Simulation summary

At the rSCAN level, SnHfO₄ (#65) shows a volume of 12.3 Å³ per atom.

At the r2SCAN+rVV10 level, ZnSnO₂ (#99) (remark: doubtful) shows a hole mass (harmonic mean over directions) of 1.084 m_e.

According to LDA, Ni₃Ga₂Sn₂ (#8) (+1% axial strain in the [100] direction) has a density of states within about 0.2 eV of the Fermi level of 0.448 states/eV per atom, an energy relative to the unstrained cell of 0.390 meV/atom and a uniaxial stress, positive in tension of 1.072 GPa.

At the PBEsol level, an atomically thin sheet of SnSe (remark: doubtful) shows a mean electron mass of 0.09 electron masses.

According to MACE-MPA-0 (machine-learned potential), LaRu₂Ge₂ (#139) ((110) biaxial strain, ε = +1%) has a lowest optical phonon at the zone centre (negative if imaginary) of 69.60 cm⁻¹.

At the GW (G0W0 from PBE) level, WO₃ (#221) shows a theoretical band gap of 1.05 eV. Experiment gives WO3 (phase not stated) a band gap of 2.8 eV (indirect, approximate).

According to PBEsol, ordered In₀.₇₅Ga₀.₂₅Se (#65) has a density of 6.430 g/cm³, a mean distance to the nearest neighbour of 2.860 Å, a lattice constant a of 8.137 Å, a lattice constant b of 11.51 Å, a lattice constant c of 4.027 Å and a mean distance from the Se site to its 6 nearest neighbours of 2.867 Å.

According to PW91, MnFeIn4O8 (F-43m) (-1% biaxial strain in the (001) plane) (remark: not the ground state) has a net moment of 0.65 μB per atom.

According to r2SCAN, rock-salt KCl (Fm-3m) has a theoretical band gap of 5.84 eV. Experiment gives KCl (Fm-3m) a band gap of 8.5 eV (rock-salt, approximate).

At the r2SCAN level, LaZnFeO₄ (#160) shows a net moment of 0.71 μB per atom.

At the PBEsol level, rutile-type ZrO₂ ((001) biaxial strain, ε = +2.4%) (remark: without LO-TO splitting) shows a top optical phonon of 728 cm⁻¹. Experiment gives unstrained ZrO2 (monoclinic, P21/c) a highest zone-centre phonon of 753 cm⁻¹ (powder, Raman spectroscopy).

According to PET-MAD-S 1.6 (machine-learned potential), K6NbVSe8 (R3) (remark: without LO-TO splitting) has a top optical phonon of 381 cm⁻¹.

According to PBE, CaRu₂SnO₆ (#155) has a density of states within about 0.2 eV of the Fermi level of 0.609 states/eV per atom, a spin polarisation near the Fermi level of -38.15 % and a largest spin moment on one atom of 0.909 μB.

According to PBEsol, InAuS₃ (#9) ((001) biaxial strain, ε = +0.75%) has a longest distance from S to its first shell of neighbours of 2.640 Å and a strain normal to the (001) plane of -0.237 %.

According to PBE, Ag₂LiScCl₆ (#225) has an energy of formation of -1.21 eV per atom.

According to RPBE, Ge₅Si (#44) has a volume of 24.0 Å³ per atom.